Computed values

Task: estimate the DFT (r2SCAN) result for orthorhombic AcBiTe (Pnma, orthorhombic).
Answer: volume 36.0 Å³ per atom

Task: estimate the r²SCAN+rVV10 result for hexagonal LaCl (P6₃/mmc, hexagonal).
Answer: volume 26.1 Å³ per atom

Q: What does DFT (r2SCAN) give for cubic Li₄Y₃Ni₄Sb₄ (P-43m, cubic)?
A: The volume is 17.7 Å³ per atom.

When RbInW2O8 (P-3m1) is measured, the volume is 18.70 Å³/atom (diffraction).
Task: estimate the DFT (r2SCAN) result for trigonal RbInW₂O₈ (P-3m1, trigonal).
Answer: volume 18.9 Å³ per atom

Q: What does DFT (PBE) give for hexagonal ThFe₃Co₂ (P6/mmm, hexagonal)?
A: The volume is 14.9 Å³ per atom.

Task: estimate the DFT (PBEsol) result for cubic TaRu₃C (Pm-3m, cubic).
Answer: volume 12.9 Å³ per atom

Task: estimate the DFT (r2SCAN) result for Y3B4F2 (Immm).
Answer: volume 13.1 Å³ per atom

Task: estimate the DFT (r2SCAN) result for hexagonal ThOs₃Al₂ (P6/mmm, hexagonal).
Answer: volume 17.5 Å³ per atom

Q: What does DFT (r2SCAN) give for Mg3Cu2Sn3 (Cmmm)?
A: The volume is 20.8 Å³ per atom.

Measurements on KNaSO4 (P3m1) find a volume of 13.96 Å³/atom (diffraction).
Q: What does DFT (r2SCAN) give for orthorhombic KNaSO₄ (Cmcm, orthorhombic)?
A: The volume is 14.2 Å³ per atom.

Task: estimate the r²SCAN+rVV10 result for vacancy-ordered double perovskite Cs₂PdI₆.
Answer: volume 40.0 Å³ per atom

Q: What does DFT (r2SCAN) give for Li3AuO (Pm-3m)?
A: The volume is 12.1 Å³ per atom.

Task: estimate the vdW-DF3-opt2 result for orthorhombic GaSCl (Pmn2₁, orthorhombic).
Answer: volume 23.4 Å³ per atom

Q: What does DFT (r2SCAN) give for tetragonal SrOs₂P₂ (I4/mmm, tetragonal)?
A: The volume is 18.7 Å³ per atom.

Q: What does DFT (r2SCAN) give for tetragonal LiZn₁₂ (I4/mmm, tetragonal)?
A: The volume is 15.0 Å³ per atom.

Task: estimate the DFT (r2SCAN) result for monoclinic PbGeS₃ (P2₁/c, monoclinic).
Answer: volume 30.0 Å³ per atom